Within PBEsol0, Al1 Ga2 O6 Sc1 [Cm] is found to have a computed minimum direct band gap of 5.536 eV. Within revPBE+D3, ordered Cd0.5Zn0.5O [P-4m2] is found to have a mean atomic volume of 14.6 Å³/atom. Within GGA-PBEsol, ordered Hf0.8Zr0.2N [R-3m] is found to have an a-axis lattice constant of 3.183 Å, a cell length c of 39.16 Å, a calculated density of 12.69 g/cc and a mean NN distance of 2.244 Å. Within r²SCAN, Si2 Sn1 [P-3m1] is found to have a mean atomic volume of 24.3 Å³/atom. Experimentally, La3 Ni4 Si4 (Immm) has a = 4.13, b = 4.176, c = 23.578 Å (X-ray diffraction, on the paper's own axes). Within GGA-PBE, La3 Ni4 Si4 [Immm] is found to have an a-axis lattice constant of 4.119 Å, a b lattice parameter of 4.184 Å and a cell length c of 23.62 Å. Mg1 O3 Zn2 [Cm] (under biaxial strain of +2% in the (001) plane) was studied in GGA-PBE, where its longest Mg–neighbour distance in the first coordination sphere equals 2.012 Å and its ε⊥ (normal to the (001) plane) equals -2.045 %. Ba2 Nd1 O6 Sb1 [R-3] (uniaxial strain ε = -3.6% along [0001]) was studied in r2SCAN+D3(BJ) (remark: 4f moments left out), where its largest atomic spin magnetic moment equals 0.000 μ_B. Within r²SCAN, Pb2Se2VO8Cl [P21] (at 4 GPa) is found to have an orientationally averaged effective hole mass (harmonic average) of 3.781 m0. Within HSE03, C3 Si2 Zr1 [P6_3mc] is found to have a computed band gap of 1.15 eV. Co3NiPt4 [Im-3m] was studied in GGA-PBE, where its net magnetic moment μ equals 1.03 μB/atom. S1 Se2 Zn3 [Imm2] was studied in LDA, where its computed minimum direct band gap equals 1.593 eV. Within GGA-PBE, K2NiF4-type Sr2SnO4 [I4/mmm] (under biaxial strain of +0.75% in the (001) plane) is found to have an ε⊥ (normal to the (001) plane) of -0.475 %. C1 N4 Ti1 V4 [P3m1] was studied in SevenNet-l3i5 (machine-learned potential), where its Voigt–Reuss–Hill shear modulus equals 154.7 GPa, its Hill-averaged Young's modulus equals 401.1 GPa, its C11 equals 537.1 GPa, its C12 equals 264.1 GPa, its C13 equals 133.0 GPa and its C33 equals 829.5 GPa. Within PBE0@PBE, MgGe2HfO5 [P3m1] is found to have a computed band gap of 3.06 eV. When unstrained FeP4 (monoclinic, P21/c) is measured, the band gap is 0.32 eV (300 K, thermal gap, twice the resistivity activation energy, resistivity vs temperature). beta-FeP4 (under biaxial strain of -4.5% in the (001) plane) was studied in HSEsol, where its computed minimum direct band gap equals 2.058 eV. A two-dimensional (2D) nanosheet of F3 Ti1 (in-plane εxx = εyy = -1%) was studied in r²SCAN, where its mean NN distance equals 1.983 Å, its z_max − z_min of the atomic positions equals 2.040 Å, its min. F–1NN distance equals 1.983 Å and its longest F–neighbour distance in the first coordination sphere equals 1.983 Å.